First-principles data

crystal & symmetry & system & method & remark & result & experimental value \\
\hline
CTe2 & Pbcn & - & vdW-DF3-opt2 & doubtful & mean electron effective mass 0.73 m_e & - \\
AuCuO & P2₁/m & (100) in-plane biaxial strain of +1% & HSE06 & - & theoretical band gap 1.51 eV & - \\
naphthalene (C₁₀H₈) & - & - & r2SCAN+D3(BJ)-ATM & - & formation energy -0.07 eV/atom & formation enthalpy 78.53 kJ/mol (298.15 K, combustion calorimetry) \\
B7N4P3 & I-4m2 & +3% uniaxial strain along [100], other dimensions held & PBEsol & - & theoretical smallest direct gap 0.326 eV & - \\
post-perovskite Fe₂O₃ & - & (001) in-plane biaxial strain of -2.4% & rigid-ion Morse (force field) & - & energy relative to the unstrained cell 16.55 meV/atom; mean in-plane stress, positive in tension -12.66 GPa & - \\
CoNi₃Al₂ & Pmmm & collinear up-up-down state & r2SCAN & doubtful & energy relative to the parallel start -3.348 meV per Co atom & - \\
P & R3̄m & +2.4% [0001] uniaxial strain & HSE06+D3 & - & mean transverse strain -0.140 % & - \\
HgMg₄S₂Te₃ & R3m & - & r2SCAN & - & mean electron effective mass 0.16 m_e & - \\
ScAl5As5Se & P1 & - & LDA & doubtful: it includes the strain energy of another functional's geometry & formation energy -0.49 eV/atom & - \\
Sc₂TiZnN & P4/mmm & -3% [001] uniaxial strain & PBEsol+DMFT & - & largest lasting moment of a d shell in the paramagnet 0.232 μB; largest instantaneous moment of a d shell 1.614 μB; mass enhancement of the quasiparticles 1.165 & - \\
SbGa3Se6 & P21/m & on the lattice of SbAs3Se6 & GW (G0W0@HSE06) & - & theoretical smallest direct gap 1.746 eV & - \\
Pb₂SiGe₂ & Cm & -2% [100] uniaxial strain & r2SCAN & - & volume 28.5 Å³/atom & - \\
Ba₃ZrTi₂O₉ & Cmmm & at p = 6 GPa & LAK & - & volume 13.4 Å³/atom & - \\
BiGa2AlN4 & Ama2 & - & optB88-vdW & - & theoretical band gap 0.27 eV & - \\
Mn3FeB3C & Pm & - & HSE06 & doubtful: it relaxed to a cell whose proportions differ from the given one's by over 8% & theoretical band gap 0.00 eV & - \\
Ir₄Co₄Si₃Ge & Pm & - & PET-OMat-S (machine-learned potential) & without LO-TO splitting & highest zone-center phonon frequency 391 cm-1 & - \\